r2SCAN+U predicts that trigonal Cs₄Li₃Fe₂Cr₃O₁₆ (P3, no. 143) has an incompressibility of 33 GPa.
r2SCAN meta-GGA predicts that Cs2In2O3 (P21/c) has an incompressibility of 47 GPa.
r2SCAN meta-GGA gives monoclinic silicon nitride (Si₃N₄) (C2/m, no. 12) an incompressibility of 165 GPa. Measurements on Si3N4 (P63/m) find a bulk modulus of 259 GPa (single crystal, from elastic constants measured by Brillouin scattering).
r2SCAN+rVV10 gives tetragonal BaPbW₂O₈ (I4̄, no. 82) an incompressibility of 73 GPa.
r2SCAN+U gives orthorhombic NbMoO₄ (P2₁2₁2₁, no. 19) an incompressibility of 179 GPa.
r2SCAN meta-GGA predicts that cubic TiW₂Tc (F4̄3m, no. 216) has an incompressibility of 269 GPa.
r2SCAN+rVV10 predicts that orthorhombic Cs₂CdSiO₄ (Pca2₁, no. 29) has an incompressibility of 63 GPa.
r2SCAN meta-GGA predicts that orthorhombic MgPd₂PtAl₂ (Pmc2₁, no. 26) has an incompressibility of 153 GPa.
r2SCAN+U gives Ag5NiCo3MnO10 (C2) an incompressibility of 170 GPa.
r2SCAN meta-GGA predicts that cubic Mg₃InN (Pm3̄m, no. 221) has an incompressibility of 77 GPa.
r2SCAN meta-GGA gives HfAu2 (P6222) an incompressibility of 164 GPa.
r2SCAN meta-GGA gives cubic K₄Ga₄Sn₁₂Ge₇ (P4̄3n, no. 218) an incompressibility of 45 GPa.
r2SCAN meta-GGA gives hexagonal MgBeAl₃B₇ (P6̄m2, no. 187) an incompressibility of 174 GPa.
DFT (PBEsol) gives cubic LiCuAs (F4̄3m, no. 216) an incompressibility of 79 GPa.
r2SCAN meta-GGA gives tetragonal silver permanganate (AgMnO₄) (I4₁/a, no. 88) an incompressibility of 56 GPa.
r2SCAN+rVV10 predicts that ZnGa2Te2Se2 (C2) has an incompressibility of 42 GPa.